Computed values

In experiments on unstrained VBO3 (R-3c), the volume is 8.64 Å³/atom (diffraction). With PBEsol, we obtain for calcite-type VBO3 (R-3c) (-1.2% biaxial strain in the (0001) plane) a volume per atom of 8.7 Å³/atom.
With LDA, we obtain for Zn4SeO7 (F-43m) a volume per atom of 12.0 Å³/atom.
When unstrained BaTiO3 (R3m) is measured, the volume is 12.84 Å³/atom (diffraction). With PBE, we obtain for rhombohedral barium metatitanate (ε_[1-100] = -2.4%, uniaxial) a volume per atom of 13.4 Å³/atom.
Calculations on ordered W0.5Mo0.5O3 (No. 11) (ε_[001] = +3%, uniaxial) with MACE-MPA-0 (machine-learned potential) yield a volume per atom of 14.8 Å³/atom.
Experiment gives LiNbS2 (P63/mmc) a volume of 15.49 Å³/atom (diffraction). With PBEsol, we obtain for LiNbS2 (P-3m1) a volume per atom of 15.7 Å³/atom.
With GFN1-xTB (tight binding), we obtain for SnSi6C7 (R3m) a volume per atom of 11.6 Å³/atom.
With r2SCAN, we obtain for In2Al4As4BiP (No. 156) (4.5 GPa) a volume per atom of 23.9 Å³/atom.
Calculations on RuVCN (No. 186) with r2SCAN yield a volume per atom of 9.6 Å³/atom.
Calculations on ordered In0.5Ga0.5Se0.5Te0.5 (No. 160) (under biaxial strain of -3% in the (0001) plane) with r2SCAN+D3(BJ) yield a volume per atom of 28.7 Å³/atom.
Calculations on BeTi (No. 221) with PBEsol yield a volume per atom of 12.3 Å³/atom.
Calculations on ordered Ga0.75Al0.25As0.75Sb0.25 (No. 156) (under biaxial strain of +2.4% in the (10-10) plane) with PET-OMat-S (machine-learned potential) yield a volume per atom of 26.3 Å³/atom.
Calculations on GdOsGa3 (No. 221) with PBE+U yield a volume per atom of 18.1 Å³/atom.
In the lab, unstrained Rb2PbO3 (Cmc21) shows a volume of 20.34 Å³/atom (diffraction). Calculations on Rb2PbO3 (Cmc21) (-2% biaxial strain in the (001) plane) with PET-MAD-S 1.6 (machine-learned potential) yield a volume per atom of 19.9 Å³/atom.
Calculations on YNbCoAu (No. 38) (12 GPa) with MACE-MPA-0 (machine-learned potential) yield a volume per atom of 17.3 Å³/atom.
Calculations on AuCu5Sn6 (No. 12) (ε_[100] = +1.5%, uniaxial) with TPSS yield a volume per atom of 19.5 Å³/atom.
Experimentally, SnP3 (R-3m) at ambient pressure has a volume of 20.65 Å³/atom (diffraction). Calculations on SnP3 (tin triphosphide) (No. 166) (2 GPa) with PBE yield a volume per atom of 20.7 Å³/atom.
With LDA, we obtain for ordered GaP0.5As0.5 (No. 216) a volume per atom of 21.2 Å³/atom.
Measurements on TiSe2 (P-3m1) find a volume of 21.80 Å³/atom (diffraction). With optB88-vdW, we obtain for 1T-titanium(IV) selenide (No. 164) a volume per atom of 22.6 Å³/atom.
Calculations on ZrTi3O8 (Pmmm) with SevenNet-0 (machine-learned potential) yield a volume per atom of 11.4 Å³/atom.
With PBE+D3(BJ), we obtain for HfTiSn3S5Se5 (No. 156) a volume per atom of 23.0 Å³/atom.
In experiments on Mo (Im-3m), the volume is 15.59 Å³/atom (diffraction). With PBE, we obtain for Mo (molybdenum) a volume per atom of 15.8 Å³/atom.
Calculations on TiSi2O6 (No. 21) (4 GPa) with BLYP yield a volume per atom of 15.7 Å³/atom.
With PET-OMat-S (machine-learned potential), we obtain for FeIr (No. 166) (under biaxial strain of -3% in the (0001) plane) a volume per atom of 12.2 Å³/atom.
Calculations on Y5Si3C (P63/mcm) (+2.4% uniaxial strain along [1-100]) with PBE yield a volume per atom of 22.4 Å³/atom.
Experimentally, unstrained PbTe (Fm-3m) has a volume of 33.73 Å³/atom (diffraction). Calculations on B1 lead monotelluride (ε_[001] = +1.2%, uniaxial) with PBE yield a volume per atom of 36.0 Å³/atom.
With PBE, we obtain for PtNiSi2 (No. 31) a volume per atom of 13.9 Å³/atom.
Calculations on In3BP4 (No. 215) with PET-OMat-S (machine-learned potential) yield a volume per atom of 21.9 Å³/atom.
Measurements on WO3 (P4/ncc) find a volume of 13.74 Å³/atom (diffraction). Calculations on α-tungstia (No. 130) with PET-OMAD-S (machine-learned potential) yield a volume per atom of 13.7 Å³/atom.
Calculations on LuNbO4 (lutetium orthoniobate) (No. 115) with PET-OMat-S (machine-learned potential) yield a volume per atom of 11.4 Å³/atom.
In the lab, unstrained NaO4I (I41/a) shows a volume of 14.18 Å³/atom (diffraction). With PET-OMAD-S+D3(BJ) (machine-learned potential), we obtain for scheelite-type NaO4I (I41/a) (+3% biaxial strain in the (001) plane) a volume per atom of 14.3 Å³/atom.
Calculations on ordered Cd0.5Hg0.5S0.5Te0.5 (No. 156) (ε_[0001] = -1.2%, uniaxial) with AM05 yield a volume per atom of 29.3 Å³/atom.
Experimentally, PbS (Fm-3m) has a volume of 26.15 Å³/atom (diffraction). With LDA, we obtain for galena (lead monosulfide) (No. 225) a volume per atom of 24.8 Å³/atom.